Calculated properties

Compound  Symmetry  Case  observed  Functional  Result
TcRu3  P63/mmc  (20-21) surface  -  r2SCAN meta-GGA  electron work function 4.9 eV
NiInGe  P21/m  -  -  r2SCAN meta-GGA  volumetric mass density 7.63 g/cm3; energy relative to competing phases 24 meV atom⁻¹; energy of cohesion 3.81 eV/atom; N(E$_F$) 0.34 per eV per atom
mercury arsenide HgAs$_2$  P$\bar{3}$m1  -  -  r2SCAN+rVV10  volume per atom 27 A^3/atom
lanthanum palladium iridium oxide La$_2$PdIrO$_6$  Pbca  -  -  r2SCAN meta-GGA  volume per atom 14 A^3/atom
nickel boride Ni$_3$B$_2$  P4/mbm  -  Ni3B2 (phase not stated): density = 7.5 g/cm³ (pycnometric)  r2SCAN meta-GGA  volumetric mass density 7.91 g/cm3; energy relative to competing phases 87 meV atom⁻¹; energy of cohesion 5.47 eV/atom; N(E$_F$) 0.62 per eV per atom
barium technetium oxide BaTcO$_3$  Pm$\bar{3}$m  -  -  r2SCAN meta-GGA  B$_0$ 183 GPa
bismuth iron oxide BiFeO$_3$  Pc  -  BiFeO3 (R3c): volume = 12.48 Å³/atom (diffraction)  r2SCAN+U  volume per atom 14 A^3/atom
Fe3H2  P-31c  -  -  r2SCAN meta-GGA  volumetric mass density 7.10 g/cm3; energy relative to competing phases 73 meV atom⁻¹; energy of cohesion 3.66 eV/atom; N(E$_F$) 0.36 per eV per atom
MnVSe$_3$F  Cm  -  -  r2SCAN+rVV10  largest local moment 3.47 μ_B
lithium silver vanadium oxide Li$_2$AgVO$_4$  Pmn2$_1$  (010)-oriented surface  -  r2SCAN meta-GGA  surface formation energy 0.4 J/m2
CaFe2O4-type NaV$_2$O$_4$  -  -  -  r2SCAN meta-GGA  B$_0$ 168 GPa
Ta-Os-Ir compound TaOsIr  Cmcm  -  -  r2SCAN meta-GGA  ΔH$_f$ -0.3 eV/atom
CrSeBr  Pmmn  -  -  r2SCAN+rVV10  B$_0$ 31 GPa
scandium iridium oxide ScIrO$_4$  I4$_1$md  -  -  r2SCAN meta-GGA  volumetric mass density 7.34 g/cm3; energy relative to competing phases 54 meV atom⁻¹; energy of cohesion 5.78 eV/atom
YFe10Ge2  I4/mmm  -  -  r2SCAN meta-GGA  volume per atom 14 A^3/atom
calcium yttrium phosphide Ca$_2$YP  Pnma  -  -  r2SCAN meta-GGA  magnetization M 0.0 μB per atom